When TiO₂ (#194) is calculated with r2SCANh, the computed energy gap is 4.6 eV. Measurements on TiO2 (phase not stated) find a band gap of 3.05 eV (at T above 800 K). We ran SevenNet-l3i5+D3(BJ) (machine-learned potential) on BaBiLiSSe2 (Cmcm) and found that its lowest zone-center optical phonon frequency (negative if imaginary) is 35.01 1/cm. When wolframite-type MgMoO4 (P2/c) is calculated with r²SCAN, the CBM effective mass is 1.82 mₑ. When Mg₂HgZnSeTe₃ (#25) is calculated with PET-OMat-S (machine-learned potential) (remark: without LO-TO splitting), the highest-frequency Γ mode without LO–TO splitting is 267 1/cm. When Fe₄Co₄PtNi (#38) (-4.5% strain along [001], no Poisson relaxation) is calculated with GGA-PBEsol, the mean distance to the closest neighbouring atom is 2.426 Å, the shortest center-to-vertex distance in the Fe coordination polyhedron is 2.389 Å and the maximum first-shell bond length around iron is 2.529 Å. When Fe2CoPd (I4/mmm) is calculated with vdW-DF2, the net magnetic moment μ is 1.8 Bohr magnetons per atom. We ran SevenNet-0 (machine-learned potential) on NbCo₃Al₂ (#123) and found that its heat of formation is -0.5 eV/atom. We ran GAM on KYbBr₃ (#221) (+1.5% biaxial strain in (111), no Poisson relaxation) (remark: 4f levels left out) and found that its strain energy Es is 1.712 meV atom⁻¹ and its average in-plane stress (σxx + σyy)/2 (tensile > 0) is 0.677 GPa. We ran optPBE-vdW on Pt4Ni3Sn (I4/mmm) (spins ferromagnetic) and found that its near-Fermi-level density of states (DOS, window half-width ≈ 0.4 eV) is 1.191 states/eV per atom, its spin polarisation in the vicinity of the Fermi level is -29.39 % and its maximum spin magnetic moment on a single atom is 0.536 Bohr magnetons. We ran TM on CuCo (#51) and found that its net magnetic moment μ is 0.9 Bohr magnetons per atom. We ran HSE on A-type Y₂O₃ (#164) (uniaxial strain ∥ [1-100]: -2.4%) and found that its computed minimum direct energy gap is 6.059 eV, its directional harmonic mean hole mass ⟨1/mh*⟩⁻¹ is 0.895 mₑ, its strain energy Es is 2.295 meV atom⁻¹ and its longitudinal stress in uniaxial tension (+) or compression (−) is -2.390 GPa. Experiment gives unstrained Y2O3 (Ia-3) a band gap of 5.6 eV (approximate). When TiRuFeAl (#216) is calculated with SCAN+rVV10, the heat of formation is -0.7 eV/atom. When Ga₂AlN₃ (#156) (-1% biaxial strain parallel to (0001)) is calculated with GW (G0W0 from HSE06), the computed energy gap is 4.4 eV. As measured, Ga2AlN3 (alloy, P63mc) has a band gap of 4.09 eV (film, photoluminescence peak). We ran BEEF-vdW on Mn₂FeCo (#38) (-0.5% biaxial strain parallel to (001)) and found that its computed energy gap is 0.0 eV. When HfTa₃O₆ (#148) is calculated with GGA-PBEsol, the average volume per atom is 14 Å³/atom. When S (#166) is calculated with rVV10, the near-Fermi-level density of states (DOS, window half-width ≈ 0.2 eV) is 1.140 states/eV per atom and the mean carrier speed at the Fermi energy is 3.341 10⁵ m/s. We ran HSE on Hf2N2Se (P63/mmc) and found that its optical absorption threshold at 10 per micron is 3.661 eV, its reflectance at 589 nm is 23.83 %, its refractive index at 589 nm is 2.907, its imaginary part of the refractive index at 589 nm is 0.000, its refractive index at 193 nm is 2.668 and its imaginary part of the refractive index at 193 nm is 1.975. When LaNiRuGe₂ (#129) is calculated with GGA-PBEsol, the average volume per atom is 17 Å³/atom. We ran GGA-PBEsol on Hg5ZnS2Te4 (P3m1) and found that its heat of formation is -0.2 eV/atom. We ran TASK on Mn3FePt4 (P4/mmm) (on the lattice of Mn3FeCo4) and found that its near-Fermi-level density of states (DOS, window half-width ≈ 0.2 eV) is 0.548 states/eV per atom, its spin polarisation in the vicinity of the Fermi level is -61.79 % and its maximum spin magnetic moment on a single atom is 3.930 Bohr magnetons. When Fe₂Au₃Ge (#194) is calculated with rev-vdW-DF2 (remark: doubtful: it includes the strain energy of another functional's geometry), the heat of formation is 0.4 eV/atom. We ran vdW-DF2 on YSc₂SnC (#123) and found that its bulk modulus B0 is 84 GPa. When MoIr₂Co (#63) is calculated with GGA-PBEsol, the heat of formation is -0.3 eV/atom. When CTe₂ (#136) is calculated with HSE12s (remark: doubtful), the directional harmonic mean hole mass ⟨1/mh*⟩⁻¹ is 0.743 mₑ.